Computed values

crystal	space group	observed	method	remark	result
monoclinic LiAsO3	C2/c	-	HSE06	-	calculated least direct gap 5.43 eV
MgZnO2	Pmc21	MgZnO2 (alloy, P63mc): band gap = 4.5 eV (film)	HSE06	-	calculated least direct gap 3.89 eV
monoclinic Sr3W2O9	C2/c	-	HSE06	-	calculated least direct gap 4.32 eV
Gd2S3-type Y2O3	-	Y2O3 (cubic, Ia-3): band gap = 5.6 eV	HSE06	-	calculated least direct gap 4.27 eV
tetragonal Pr2NbSbO8	I-4m2	-	HSE06	4f levels left out	calculated least direct gap 5.10 eV
orthorhombic BiSnO2Br	Cmcm	-	HSE06	-	calculated least direct gap 2.40 eV
Mg2Ga2Te2S3	P-3m1	-	HSE06	-	calculated least direct gap 2.85 eV; calculated band gap with spin-orbit coupling 1.74 eV
Ca2TeS	I-42d	-	HSE06	-	calculated least direct gap 3.41 eV; calculated band gap with spin-orbit coupling 3.08 eV
zinc-blende BePo	F-43m	-	HSE06	-	calculated least direct gap 2.46 eV; calculated band gap with spin-orbit coupling 1.40 eV
pyrochlore Bi2Ti2O7	-	band gap = 3.0 eV	HSE06	-	calculated least direct gap 3.90 eV
orthorhombic Cu3NbSe2S2	Cmm2	-	HSE06+D3	-	calculated least direct gap 2.83 eV; calculated band gap with spin-orbit coupling 2.27 eV; density 5.09 g/cm³; energy above competing phases 15 meV/atom
cubic ZrTi2N4	Fd-3m	-	HSE06	-	calculated least direct gap 1.55 eV; calculated band gap with spin-orbit coupling 1.15 eV
Cs2PbO3	Cmcm	-	HSE06	-	calculated least direct gap 2.90 eV; calculated band gap with spin-orbit coupling 2.88 eV
cubic GaSb	-	band gap = 0.72 eV (sphalerite), band gap = 0.72 eV (sphalerite, at Γ), density = 5.62 g/cm³ (zincblende)	HSE06	-	calculated least direct gap 0.75 eV; calculated band gap with spin-orbit coupling 0.51 eV; density 5.50 g/cm³; energy above competing phases -252 meV/atom
cubic Cs2NiFe(CN)6	Fm-3m	-	HSE06	-	calculated least direct gap 5.40 eV; calculated band gap with spin-orbit coupling 5.36 eV
monoclinic Ca3Al2O6	P21	-	HSE06	-	calculated least direct gap 5.84 eV
hexagonal InN	-	band gap = 0.7 eV (300 K, direct)	HSE06	-	calculated least direct gap 0.71 eV
tetragonal Cu2MgSnTe4	I-4	-	HSE06	-	calculated least direct gap 0.78 eV; calculated band gap with spin-orbit coupling 0.50 eV
orthorhombic Ni7UO2(BO4)2(BO3)2	Pnnm	-	r2SCAN+U	-	calculated least direct gap 0.88 eV
monoclinic Cu2Al2Te3S	C2	-	HSE06	-	calculated least direct gap 2.05 eV
monoclinic LaMoO4	C2/c	-	HSE06	-	calculated least direct gap 1.42 eV; density 6.05 g/cm³; energy above competing phases 19 meV/atom
tetragonal K5La4Si4O16F	I-4	-	HSE06	-	calculated least direct gap 6.92 eV
tetragonal BaCdAsF	P4/nmm	-	HSE06	-	calculated least direct gap 1.65 eV; calculated band gap with spin-orbit coupling 1.54 eV
monoclinic BaSeO3	P21/m	-	HSE06	-	calculated least direct gap 5.36 eV; calculated band gap with spin-orbit coupling 5.36 eV; density 4.96 g/cm³; energy above competing phases -127 meV/atom